epsilon-FeSi, uniaxially strained by -1.5% along [111] by SevenNet-0 (machine-learned potential) => volume 10.9 Å³/atom
TiMoN in R3m by PBE => density 7.098 g/cm³, mean distance to the nearest neighbour 2.088 Å, lattice constant a 2.990 Å, lattice constant c 14.31 Å, mean distance from the Ti site to its 3 nearest neighbours 2.073 Å
Bi5SbTe9, 2D slab, ε_biax = -0.5% in plane by PBEsol (remark: doubtful) => hole mass (harmonic mean over directions) 1.144 m_e
CuBiSeO in P4/nmm, no. 129, -3% biaxial strain in (110), no Poisson relaxation by vdW-DF => calculated smallest direct gap 0.560 eV
NbP in P-6m2, -2.25% biaxial strain in the (10-10) plane by PBEsol => density of states within about 0.2 eV of the Fermi level 0.302 states/eV per atom, mean Fermi velocity 3.430 10⁵ m/s, energy relative to the unstrained cell 19.19 meV/atom, mean in-plane stress, positive in tension -8.543 GPa
Hf3ZrS5Se3 in Cm, -0.5% biaxial strain in the (100) plane by r²SCAN+D3(BJ) => lattice constant a 24.97 Å, lattice constant b 3.666 Å, lattice constant c 6.344 Å, density 6.045 g/cm³, mean distance to the nearest neighbour 2.569 Å, shortest distance from Zr to its first shell of neighbours 2.551 Å
AlCu2ScO4 in P2/m, no. 10 by PBE => volume 11.7 Å³/atom
β-cristobalite SiO2 in Fd-3m, no. 227, uniaxially strained by +3.6% along [001] by PBE => volume 17.8 Å³/atom; vs experimental value: unstrained SiO2 (Fd-3m): volume = 15.04 Å³/atom (diffraction)
CuPt in P4mm, no. 99, uniaxially strained by -1.5% along [100] by LDA => density of states within about 0.2 eV of the Fermi level 0.751 states/eV per atom, energy relative to the unstrained cell 1.738 meV/atom, uniaxial stress, positive in tension -3.121 GPa
In6SbAs2P3 in P31m, no. 157, +2% biaxial strain in (0001), no Poisson relaxation by GFN1-xTB (tight binding) => energy relative to the unstrained cell 8.809 meV/atom, mean in-plane stress, positive in tension 2.386 GPa
CuZnO2 in P3m1 by RPBE (remark: without LO-TO splitting) => top optical phonon 442 cm-1
Mn2BiScO6 in R3, no. 146, uniaxially strained by +1.2% along [0001] by PBE0 => largest spin moment on one atom 4.282 μB